{"formula": "orthorhombic FeS₂", "xc": "HSE06", "computed direct gap E_g^dir [eV]": 2.90}
{"formula": "Cs2Sn2Te3", "sg": "I213", "xc": "HSE06", "computed direct gap E_g^dir [eV]": 1.28, "computed SOC-corrected band gap [eV]": 0.98}
{"formula": "beta-TeO₂", "xc": "HSE06", "computed direct gap E_g^dir [eV]": 3.29, "experiment": "optical gap = 3.7 eV (optical absorption)"}
{"formula": "GeMoO₅", "sg": "P4/n", "xc": "HSE06", "computed direct gap E_g^dir [eV]": 4.21}